Computed values

Q: What does DFT (LDA) give for W2Mo2Se7Te in P3m1, #156 (remark: doubtful: it includes the strain energy of another functional's geometry)?
A: The formation enthalpy is -0.59 eV per atom.

Task: estimate the WC result for In2AlP2Sb in Imm2, #44.
Answer: theoretical min. direct gap 0.266 eV

Task: estimate the PBE+D3(BJ) result for Bi3SbSe3Te3 in R3m, #160 (applied [11-20]–[1-100] shear of +4.5%).
Answer: elastic strain energy 5.800 meV atom⁻¹ and tangential stress 1.358 GPa

Q: What does DFT (r2SCAN) give for a nanosheet of ScAsSe2Te (remark: doubtful)?
A: The conduction band minimum below the vacuum level is 4.29 eV.

Task: estimate the PBE0 result for LiAgS2 in Pnnm, #58 (+1.5% [001] uniaxial strain).
Answer: theoretical bandgap 1.61 eV

Q: What does WC give for B2 PdCu in Pm-3m?
A: The bulk modulus B_0 is 171 GPa.

Q: What does DFT-PBE give for CoAgZn2 in P4/mmm, #123 (+1% biaxial strain in (001), no Poisson relaxation) (remark: without LO-TO splitting)?
A: The highest-frequency Γ mode without LO–TO splitting is 217 cm-1.

Task: estimate the rev-vdW-DF2 result for VSbO3 in P4mm (remark: not the ground state).
Answer: formation enthalpy -1.79 eV per atom

Task: estimate the DFT (LDA) result for rock-salt barium monoselenide.
Answer: bulk modulus B_0 45 GPa
As measured, it has a bulk modulus of 43 GPa (high-pressure x-ray diffraction).

Q: What does DFT (r2SCAN) give for HfZrO4 in Pc (+0.5% uniaxial strain along [100])?
A: The elastic strain energy is 0.212 meV atom⁻¹ and the tension-positive uniaxial stress is 1.162 GPa.

Task: estimate the DFT (r2SCAN) result for HfZr2TiO8 in I-42m, #121 (+1.5% [110] uniaxial strain) (remark: doubtful).
Answer: effective mass of electrons 2.88 m_0

Q: What does PBE+D4 give for rutile magnesium difluoride?
A: The volume is 11.5 Å³/atom.
In the lab, MgF2 (P42/mnm) shows a volume of 10.87 Å³/atom (diffraction).

Q: What does EAM (force field) give for WMo2Pt6 in C2/m, #12?
A: The arithmetic mean of the Voigt and Reuss shear moduli is 26.62 GPa and the VRH-averaged elastic modulus E is 76.51 GPa.

Task: estimate the PET-OMAD-S (machine-learned potential) result for W2MoSi6 in C222, #21 (biaxially strained by +0.5% in the (001) plane).
Answer: elastic strain energy 0.765 meV atom⁻¹ and mean in-plane stress σ_∥ (positive = tensile) 1.833 GPa

Q: What does DFT-PBEsol give for a nanosheet of Mg2GeBr6 (constrained to the Mg2SnBr6 lattice)?
A: The theoretical min. direct gap is 3.301 eV.

Q: What does MACE-MPA-0 (machine-learned potential) give for NiFe in Pm-3m?
A: The volume is 11.7 Å³/atom.
When NiFe (P4/mmm) is measured, the volume is 11.49 Å³/atom (diffraction).

Q: What does DFT-PBE give for 2H-gallium monophosphide?
A: The arithmetic mean of the Voigt and Reuss shear moduli is 50.77 GPa, the VRH-averaged elastic modulus E is 124.7 GPa, the energy difference ΔE with respect to the zincblende phase is 9.14 meV atom⁻¹, the Voigt-Reuss-Hill Poisson ratio ν_VRH is 0.228 and the theoretical Vickers hardness (H_v, empirical model) is 7.667 GPa.
Experimentally, GaP (F-43m) has a shear modulus of 56.5 GPa, a Young's modulus of 140 GPa, a Poisson's ratio of 0.31 (single crystal) and a Knoop hardness of 8.34 GPa.

Task: estimate the PET-OMAD-S+D3(BJ) (machine-learned potential) result for W3MoS8 in P-6m2, #187 (biaxially strained by +1.5% in the (0001) plane).
Answer: elastic strain energy 7.170 meV atom⁻¹ and mean in-plane stress σ_∥ (positive = tensile) 4.524 GPa

Task: estimate the rSCAN result for Ag3AuCu2Sn2 in Amm2, #38.
Answer: DOS within ~0.2 eV of E_F 0.262 states/eV per atom

Q: What does DFT-PBEsol give for KLaTiNbO6 in F-43m, #216?
A: The a is 7.885 Å, the mass density is 5.620 g/cm3 and the average distance from each atom to its closest neighbor is 2.125 Å.

Task: estimate the SevenNet-l3i5 (machine-learned potential) result for Fe4Se3Te in Pmm2, #25 (biaxially strained by +2% in the (001) plane).
Answer: elastic strain energy 5.060 meV atom⁻¹ and mean in-plane stress σ_∥ (positive = tensile) 2.525 GPa

Q: What does WC give for Mn2Te3 in R-3c, #167 (biaxially strained by -1.6% in the (0001) plane)?
A: The DOS within ~0.2 eV of E_F is 0.737 states/eV per atom and the highest spin moment of any atom is 2.624 Bohr magnetons.

Task: estimate the DFT (LDA) result for Cu2Mn2AsSb in P4mm, #99 (remark: not the ground state).
Answer: DOS within ~0.2 eV of E_F 0.584 states/eV per atom, DOS spin polarization near E_F -40.14 % and highest spin moment of any atom 3.919 Bohr magnetons

Task: estimate the revPBE result for Ga3AlP2As2 in Amm2, #38.
Answer: volume 22.9 Å³/atom